First-principles data

YCd2BiO6 (R3) | HISS | volume 14 Å³ per atom
GeLaNi4 (#65) | SG4 | volume 14 Å³ per atom
In3AlAs2Sb2 (P3m1), at 4 GPa | DFT (r2SCAN) | volume 28 Å³ per atom
Ga2S4Sb (#87), +0.8% (001) biaxial strain | hybrid DFT (HSE06) | volume 25 Å³ per atom
LiS2Sb (#62) | r2SCAN+D3(BJ)-ATM | volume 22 Å³ per atom
Pt3Rh (#221), at p = 4 GPa | PET-OMAD-S (machine-learned potential) | volume 14 Å³ per atom
Pt2Au (Fmmm) | DFT-PBEsol | volume 16 Å³ per atom
Hg4MgS4Te (Imm2) | PET-MAD-S 1.6 (machine-learned potential) | volume 27 Å³ per atom
PdP2 (C2/c), -2.4% uniaxial strain along [001] | MACE-MPA-0 (machine-learned potential) | volume 17 Å³ per atom
Al5N2P3 (R3m) | BEEF-vdW | volume 16 Å³ per atom
Ge4MoNb (#12) | GAM | volume 15 Å³ per atom
TaO2F (Imma) | hybrid DFT (HSE06) | volume 15 Å³ per atom
wurtzite BeO, uniaxial [1-100] strain of +2% | DFT (r2SCAN) | volume 7 Å³ per atom; vs measured: unstrained BeO (P63mc): volume 6.90 Å³/atom (diffraction)
Mg4ZnSSeTe3 (Cm) | DFT-PBEsol | volume 28 Å³ per atom
Br2FHRb4 (#10) | SevenNet-0 (machine-learned potential) | volume 34 Å³ per atom
AuS2Sc (#160) | DFT-PBEsol | volume 20 Å³ per atom